YAu2 (space group I4/mmm) by HSEsol → lattice constant a 3.683 Å, lattice constant c 8.936 Å; vs expt.: a = 3.691, c = 8.959 Å (MoSi2 type)
titanium(III) oxychloride (TiOCl) (space group Pmmn) by vdW-DF-cx → bulk modulus 33 GPa; vs expt.: bulk modulus 31 GPa (orthorhombic layered oxyhalide, ambient-pressure phase, 300 K, synchrotron x-ray powder diffraction)
EuVO4 (space group I41/amd) by r2SCANh → volume 13.8 Å³ per atom
zinc tungstate (ZnWO4) (space group P2/c) by B3LYP → isotropic shear modulus 35.5 GPa, isotropic Young's modulus 97.6 GPa, isotropic Poisson's ratio 0.374, elastic constant C11 220 GPa, elastic constant C12 76.2 GPa, elastic constant C13 112 GPa
Ba3Sr2Ti5O15 (space group C2/m) by optB88-vdW → volume 12.6 Å³ per atom
ScCu2 (space group I4/mmm) by SCAN → lattice constant a 3.262 Å, lattice constant c 8.271 Å
thallium bismuth sulfide (TlBiS2) (space group R-3m) by r2SCAN+D3 → formation energy -0.51 eV per atom
hexagonal niobium diboride by vdW-DF-cx → lattice constant a 3.105 Å, lattice constant c 3.306 Å; vs expt.: a = 3.09, c = 3.31 Å (C32)
Fe2P-type Pd2Ge by HSEsol → volume 14.5 Å³ per atom
spinel mercury chromium sulfide by PBE+U → magnetic moment 0.86 μB per atom; vs expt.: saturation moment per atom 0.78 μB (spinel, in a saturating field, metamagnetic, spiral order in zero field)
uranium tetraboride (UB4) (space group P4/mbm) by HSEsol → formation energy -0.62 eV per atom; vs expt.: formation enthalpy -245.7 kJ/mol (298 K)
cadmium antimonide (CdSb) (space group Pbca) by PBE+D3 → bulk modulus 46 GPa
trippkeite (copper(II) metaarsenite) by MS2 → bulk modulus 28 GPa
K (space group Im-3m) by HSE06 hybrid DFT → volume 75.5 Å³ per atom; vs expt.: volume 71.77 Å³/atom (66 K, diffraction)
aluminum oxychloride (AlOCl) (space group Pmmn) by B3LYP (remark: it relaxed far from the starting structure) → lattice constant a 3.180 Å, lattice constant b 3.627 Å, lattice constant c 11.140 Å; vs expt.: a = 3.61, b = 3.62, c = 7.67 Å (diffraction, on the paper's own axes)
β-iron disilicide by revTPSS → longitudinal speed of sound 8.73 km/s, transverse speed of sound 5.26 km/s, Debye temperature 754 K; vs expt.: Debye temperature 613 K (calorimetric)